First-principles data

CrGaS2Br2 [Pmm2], sheet, layer number N = 1
functional: LDA
theoretical energy band gap: 0.27 eV

InAlS3 [R3c], (11-20)-oriented surface, slab thickness = 9.4 Å
functional: SevenNet-0 (machine-learned potential)
surface energy per unit area: 0.24 J m-2

hP12-tungsten diboride [P63/mmc], point defect Cl_B (site 1 of 3), 1-in-32 replacement
functional: PBEsol
density of electronic states g(E) within roughly 0.4 eV on either side of the Fermi level: 0.304 states/eV per atom

Mg4SnSiO8 [F-43m]
functional: rigid-ion Morse (force field)
polycrystalline shear wave velocity: 3.748 km s⁻¹
θ_D^el: 566.6 K

4Hc-tantalum diselenide
functional: LDA
remark: doubtful
density of electronic states g(E) within roughly 0.4 eV on either side of the Fermi level: 0.647 states/eV per atom

NiPd3Pt2Si3 [Amm2]
functional: PBE
ρ_calc: 11.14 g/cm^3
average nearest-neighbour interatomic distance: 2.418 Å
unit-cell edge length a: 3.613 Å
b-axis length: 11.14 Å
unit-cell parameter c: 6.310 Å
mean interatomic distance between palladium and its 4 nearest neighbouring atoms: 2.579 Å

CaMn2O4 [Fddd], Ni substituting for Mn, 1 in 8
functional: PBE
unit-cell edge length a: 6.988 Å
b-axis length: 9.125 Å
unit-cell parameter c: 10.46 Å
average bond length at the dopant site (4 nearest neighbors): 2.105 Å
relative change in mean atomic volume: -2.039 %

hafnia [Pbca], (001)-oriented surface, slab thickness = 10.1 Å
functional: r2SCAN
ionization energy: 7.55 eV

InGaSe2 [P-3m1], sheet, 2 layers thick
functional: PBE+D3(BJ)
ionization energy: 5.69 eV

Ba2SrZr2SnO9 [Cmmm]
functional: PBE
unit-cell edge length a: 5.921 Å
b-axis length: 17.72 Å
unit-cell parameter c: 4.204 Å

yttrium niobate [P2/c]
functional: vdW-DF-cx
theoretical energy band gap: 3.37 eV
expt.: YNbO4 (C2/c): band gap 4.1 eV

GaSb, (110) film, about 9 Å thick, with As for the outermost Sb
functional: PBEsol
average nearest-neighbour interatomic distance: 2.524 Å
vertical distance between the top and bottom atoms: 6.561 Å
nearest-neighbour distance from a substitution site to the rest of the slab: 2.467 Å

Na4SrCaV8O24 [P422]
functional: PBEsol
remark: doubtful
electron effective mass m*: 3.71 m0

RuCoGeSi [P21]
functional: SevenNet-l3i5 (machine-learned potential)
heat of formation: -0.40 eV per atom

In5P3As2 [R3m]
functional: PET-MAD-S 1.6 (machine-learned potential)
VRH shear modulus G: 27.33 GPa
VRH-averaged elastic modulus E: 71.36 GPa
single-crystal elastic constant C11: 103.8 GPa
single-crystal elastic constant C12: 42.87 GPa
single-crystal elastic constant C13: 36.07 GPa
single-crystal elastic constant C33: 112.6 GPa

SrAl2Si2 [P-3m1]
functional: WC
theoretical energy band gap: 0.00 eV

ε-indium monoselenide [P-6m2]
functional: PBE+D3(BJ)
unit-cell edge length a: 4.035 Å
unit-cell parameter c: 16.61 Å
expt.: a = 4.005, c = 16.64 Å (X-ray diffraction)

Ga3AlS6 [Cm], (010)-oriented surface, slab thickness = 5.5 Å
functional: PBE
remark: doubtful: the cells may differ in a second way, such as a distortion that only some of them made, so their differences needn't come from the stated change
E_vac − E_CBM: 4.52 eV

zinc germanium nitride [R3m], (11-20)-oriented surface, slab thickness = 6.4 Å
functional: BLYP
remark: doubtful: it includes the strain energy of another functional's geometry
surface energy per unit area: 1.03 J m-2

LiSbBr4 [R-3m], point defect V_Br^0 (next to 3 Li), 24-atom supercell, elemental reference states
functional: PBE+D3(BJ)
E_form: -2.23 eV

Mo3SSe3Te2 [Cm], sheet, 2 layers
functional: PBE+D3(BJ)
remark: doubtful
E_vac − E_CBM: 3.98 eV

BaCaZnN2 [Cmcm]
functional: HSEsol
theoretical energy band gap: 1.53 eV

WMo3Te6S2 [Pm]
functional: GW (G0W0@PBEsol)
theoretical energy band gap: 0.93 eV

PdAu [R-3m], point defect Pt_Au, biaxial ε_∥ = +1% in (0001) ({111} in cubic indices), 6.25% Pt
functional: LDA
remark: doubtful
density of electronic states g(E) within roughly 0.4 eV on either side of the Fermi level: 0.748 states/eV per atom